First-principles data

Compound; Symmetry; Case; experimental value; Functional; Remark; Calculated energy gap [eV]
ordered Mg₀.₆Hg₀.₄Te; R3m; at 4 GPa; -; HSE06 hybrid DFT; -; 1.45
WZrTaSi₆; Fmm2; -; -; HSE06 hybrid DFT; -; 0.00
strontium stannate (SrSnO₃); R3̄c; -; SrSnO3 (Pnma): band gap 3.9 eV (powder, 295 K, UV-Vis-NIR reflectance); HSE06 hybrid DFT; -; 3.54
CsTlSiCl5Br; Imm2; -; -; r2SCANh; -; 3.99
CuAuRb₂Se₂; C2/m; +2% uniaxial strain along [001]; -; HSE06 hybrid DFT; -; 2.41
AuCo₂MnN; P4/mmm; on the lattice of MnCo2CuN; -; DFT (PBEsol); -; 0.00
Mg3Ir2Ag; P4/mmm; -; -; AM05; -; 0.00
Cu₄Mg₄SrBa; Cmmm; -; -; HSE06 hybrid DFT; -; 0.00
CdCs₂S₂; Ibam; -; -; r2SCAN meta-GGA; -; 2.83
ordered In₀.₂₅Al₀.₇₅P; P3m1; -; -; HSE06 hybrid DFT; -; 2.16
RhCdTlCl₆; P312; +0.5% biaxial strain in the (10-10) plane; -; GW (G0W0 from PBEsol); -; 3.23
GdSiO; C2/m; +1% uniaxial strain along [11-20]; -; r2SCANh; doubtful: the k-points may have missed a band edge, or a crossing of bands; 1.22
ScBr₂I; C2/m; -; -; sX-LDA; -; 3.23
ordered In₀.₇₅Ga₀.₂₅As; Pmm2; -; In0.75Ga0.25As (alloy, F-43m): band gap 0.57 eV (12 K, band-to-band photoluminescence peak); HISS; -; 0.94
ordered Cd₀.₂₅Zn₀.₇₅S; Amm2; -; Cd0.25Zn0.75S (alloy, P63mc): band gap 3.2 eV (film, optical absorption); HSE06 hybrid DFT; -; 2.99
strontium indate (SrIn₂O₄); Pnma; -3% biaxial strain in the (010) plane; unstrained SrIn2O4 (orthorhombic, Pnma): band gap 3.67 eV (powder, diffuse reflectance); HSE06 hybrid DFT; -; 3.61